First-principles data

compound; space group; case; method; remark; result; measured
La2LuScO6; P3m1; -; r2SCAN+rVV10; -; heat of formation -3.7 eV atom⁻¹; -
Ba2Bi2S5; C2/m; neutral S vacancy (site 2 of 3), 36-atom cell; hybrid DFT (HSE06); -; "calculated max. energy gap near E_F 1.074 eV; calculated ε(lowest unoccupied) − ε(highest occupied) 1.074 eV"; -
Co2AlSi2; P-3m1; As at the Co position (As_Co), on 1 of 12 sublattice sites; DFT-PBEsol; -; substitution energy E_sub 3.9 eV; -
MgPb3Te2SSe; P1; -; MACE-MPA-0 (machine-learned potential); -; volume 30 A^3/atom; -
Zr2RhNi6; C2/m; (001) surface, 18.0 Å film; DFT-PBEsol; -; electronic density of states near the Fermi level (within about 0.2 eV) 1.095 states/eV per atom; -
tetragonal SrMoO4; -; Al at the Mo position (Al_Mo), on 1 of 4 sublattice sites; DFT (r2SCAN); -; "unit-cell parameter a 5.409 Å; unit-cell parameter c 12.03 Å; ⟨d⟩ from the doped site to its 4 NNs 1.763 Å; relative change in mean atomic volume -0.031 %"; -
Pb2CdS2Se; I4/mmm; -; DFT-PBEsol; -; bulk elastic modulus 60 GPa; -
V5MoSi2; P-4m2; Ti at the vanadium position (Ti_V) (site 1 of 2), on 1 of 20 sublattice sites; hybrid DFT (HSE06); -; substitution energy E_sub 0.5 eV; -
YCo2AlC; Cmcm; Rh at the Co position (Rh_Co), on 1 of 12 sublattice sites; BEEF-vdW; doubtful: it includes the strain energy of another functional's geometry; substitution energy E_sub -0.6 eV; -
UIrSi3; I4mm; (100) surface, 6.2 Å film; MS0; doubtful: it includes the strain energy of another functional's geometry; surface energy 1.4 J/m^2; -
IrRh2Al8; P1; neutral N interstitial (N_i), 33 atoms per supercell; vdW-DF-cx; -; electronic density of states near the Fermi level (within about 0.4 eV) 0.301 states/eV per atom; -
Lu2Si2O7; C2/m; Pt substituting for Si, 1 in 6; hybrid DFT (HSE06); -; "calculated max. energy gap near E_F 2.673 eV; calculated ε(lowest unoccupied) − ε(highest occupied) 2.673 eV"; undoped Lu2Si2O7 (C2/m): optical gap = 7.15 eV (10 K, exciton peak in synchrotron VUV luminescence excitation)
BaCuBiSe3(010) slab; P2_1/m; 8.3 Å thick film; N12; doubtful: it includes the strain energy of another functional's geometry; surface energy 0.3 J/m^2; -
Au5Cu4Ge; P4/mmm; (110) surface, 4.4 Å film; BEEF-vdW; -; electronic density of states near the Fermi level (within about 0.2 eV) 0.373 states/eV per atom; -
PbBi2Po4; R-3m; 2D sheet, number of layers: 1; r2SCAN+rVV10+SOC; doubtful; E_vac − E_F 4.4 eV; -
CeY3Rh4P4; C2; -; HISS; doubtful: it includes the strain energy of another functional's geometry; ΔH_mix relative to YRhP (I41md) and CeRhP (I41md) -1.107 meV/atom; -
HfTaSe2Te2; P2/m; -; r2SCAN+D3(BJ); -; mean layer spacing 6.603 Å; -
PbSn2S2Se(110) slab; Cmc2_1; 11.3 Å thick film; DFT (LDA); doubtful: it includes the strain energy of another functional's geometry; surface energy 0.2 J/m^2; -
Cr2AlC; R-3m; (11-20) surface, 4.2 Å film; HSE12s; doubtful; E_vac − E_F 4.1 eV; -
Cs2PbBrI3(100) slab; Immm; 8.8 Å thick film; DFT-PBEsol; -; electron affinity (EA) 3.2 eV; -
AgCuS6; C2/m; sheet, 1 layer; TM; -; calculated bandgap energy 0.0 eV; -
CuGaTe2(11-20) slab; P3m1; 4.2 Å thick film; DFT (LDA); -; ionization potential (IP) 5.3 eV; -
PtAu7; Fm-3m; neutral Au vacancy (V_Au) (next to 12 Au), Pt-rich environment, 32 atoms per supercell; optB88-vdW; doubtful: it includes the strain energy of another functional's geometry; defect formation energy 0.3 eV; -
Rh8Ni; I4/mmm; -; DFT-PBEsol; without LO-TO splitting; ω_max(Γ) 237 cm⁻¹; -